DFT results

Crystal, Space group, System, Method, Remark, Result, observed
In3PAs2, #119, -, GW (G₀W₀@r²SCAN), -, calculated band gap 0.63 eV, "In3PAs2 (alloy, F-43m): band gap = 0.7 eV (0 K, transmission edge and photoluminescence)"
bcc Fe, Im-3m, -, r2SCAN, -, density 7.916 g/cm³; mean distance to the nearest neighbour 2.478 Å; lattice constant a 2.861 Å; mean distance from the Fe site to its 8 nearest neighbours 2.478 Å, "density = 7.87 g/cm³ (α), a = 2.87 Å (298 K)"
niobium molybdenum sulfide (Nb2MoS8), #12, -, r2SCAN, -, density 3.195 g/cm³; mean distance to the nearest neighbour 2.304 Å; lattice constant a 25.03 Å; lattice constant b 4.666 Å; lattice constant c 4.792 Å; β of the conventional cell 90.32 °, -
ordered Mg0.25Cd0.25Zn0.25Hg0.25S, #25, -, r2SCAN, -, hole mass (harmonic mean over directions) 0.469 m_e; shear modulus (Hill average) 20.36 GPa; Young's modulus (Hill average) 55.22 GPa; Poisson's ratio (Hill average) 0.356; longitudinal speed of sound in a polycrystal 4.390 km/s, -
Sc-Cu-Al compound Sc5Cu4Al, #123, -, PBEsol, without LO-TO splitting, top optical phonon 289 cm-1, -
EuFCl, #129, under uniaxial strain of -1% in the [001] direction, PBEsol, -, lattice constant a 4.024 Å; lattice constant c 6.834 Å; density 6.194 g/cm³; mean distance to the nearest neighbour 2.636 Å; shortest distance from Cl to its first shell of neighbours 2.968 Å; longest distance from Cl to its first shell of neighbours 3.459 Å, "unstrained EuFCl (PbFCl type, P4/nmm): a = 4.118 Å"
CsRbNa2SeS, Pmm2, -, HSE06, -, energy relative to the Imm2 order 1.992 meV/atom, -
Sc-Fe-Ag compound Sc6FeAg2, #38, (010) in-plane biaxial strain of +1.6%, PBEsol, -, calculated band gap 0.00 eV, -